Computed values

tetragonal Ru2Si3 (P-4c2) by GGA-PBEsol => ρ 6.993 g cm⁻³, average distance from each atom to its closest neighbor 2.319 Å, unit-cell edge length a 5.547 Å, c-axis lattice parameter 8.842 Å, d_avg (Si site to first-shell neighbours) 2.400 Å; vs observed: density = 6.96 g/cm³ (tetragonal, 300 K), a = 5.52 Å (tetragonal)
ZrAlB4 (Pmmm), +1% (001) biaxial strain by GGA-PBE => volume per atom 9.6 A^3/atom
BaFeO3 (Pm-3m), +1.5% shear deformation between [001] and [110] by HSE => highest spin magnetic moment among all atomic sites 3.521 μB
Ru2SnSeS2 (Pc), ε_[010] = +1%, uniaxial by PET-MAD-S 1.6 (machine-learned potential) => strain energy per atom 1.277 meV atom⁻¹, applied uniaxial stress (σ > 0 for tension) 2.283 GPa
Mg4MnO5 (I4/mmm) by rigid-ion Morse (force field) => elastic tensor component C44 97.31 GPa
ordered Ge0.5Sn0.5Se2, two-dimensional (2D) nanosheet, +1.6% in-plane biaxial strain by GGA-PBE => IP 5.97 eV
Zr2TiSiO8 (Cmmm) by GGA-PBE => unit-cell edge length a 6.559 Å, cell parameter along the b axis 6.651 Å, c-axis lattice parameter 6.147 Å, ρ 4.785 g cm⁻³, average distance from each atom to its closest neighbor 1.904 Å
Ta3Co3Ge2Si (P-6) by SevenNet-0 (machine-learned potential) => elastic tensor component C44 60.13 GPa, ν_VRH 0.394, speed of sound (longitudinal, polycrystalline) 4.511 km/s, aggregate shear-wave velocity VS 1.885 km/s, ΘD (elastic) 263.5 K
Pb2ScTaS6 (C2/m), ε_[100] = +0.5%, uniaxial by GGA-PBE => unit-cell edge length a 11.85 Å, cell parameter along the b axis 6.915 Å, c-axis lattice parameter 6.990 Å, ρ 5.962 g cm⁻³, average distance from each atom to its closest neighbor 2.557 Å, shortest center-to-vertex distance in the S coordination polyhedron 2.429 Å
CoF2 (P42/mnm) by PW91 => highest spin magnetic moment among all atomic sites 2.584 μB; vs observed: ordered moment = 2.57 μB (rutile, powder, for Co, neutron diffraction)
SnZnSeTe (P3m1) by GGA-PBE => hole effective mass mh* harmonically averaged over directions 0.314 m_0, elastic tensor component C11 60.44 GPa, elastic tensor component C12 25.81 GPa, elastic tensor component C13 13.61 GPa, elastic tensor component C33 35.23 GPa
Zr2Si3O10 (C2) by HSE06@PBE => calculated E_gap 6.81 eV
Al3As2Sb (P3m1) by r²SCAN => minimum optical phonon frequency ω_min at the Γ point (imaginary modes negative) 57.39 cm^-1
K2PdC2 (P-3m1), -2.25% (10-10) biaxial strain by GGA-PBE (remark: doubtful) => electron effective mass 0.35 m_0
ordered InSe0.5S0.5 (P-3m1), -4.5% (0001) biaxial strain by PBE+D3(BJ) => volume per atom 26.1 A^3/atom
CaZn2 (P63/mmc) by GGA-PBE => ρ 4.661 g cm⁻³, average distance from each atom to its closest neighbor 2.899 Å, unit-cell edge length a 5.622 Å, c-axis lattice parameter 8.894 Å, ⟨dNN⟩ (Ca site, 16-fold coordination) 3.298 Å
polar orthorhombic HfO2 (Pca21) by DFT-LDA => hole effective mass mh* harmonically averaged over directions 1.913 m_0
KNaCoF4 (Fmm2) by PBE+U => highest spin magnetic moment among all atomic sites 2.740 μB
Fe2GeS2Se (Pc), uniaxial strain ∥ [001]: -2.4%, transverse dimensions constant by GGA-PBEsol => average distance from each atom to its closest neighbor 2.201 Å, shortest center-to-vertex distance in the S coordination polyhedron 2.112 Å, longest S–neighbour distance in the first coordination sphere 2.353 Å
HfTiVN3 (P3m1), +1.6% (11-20) biaxial strain by GGA-PBE (remark: doubtful) => volume per atom 10.3 A^3/atom
PtFe (R-3m) by optB86b-vdW (remark: not the ground state) => net magnetic moment μ 0.00 μB per atom; vs observed: PtFe (P4/mmm): saturation moment per atom = 1.7 μB (magnetization)
AgCu2In (F-43m) by WC => average DOS within approximately ±0.2 eV of the Fermi level 0.263 states/eV per atom, average Fermi velocity 13.00 10⁵ m/s
NbWSSe3 (P3m1), -1% (0001) biaxial strain by PBE+D3(BJ) => volume per atom 19.5 A^3/atom
ZnCd2Hg3S3Te3 (Cm) by r²SCAN => E_f -0.40 eV per atom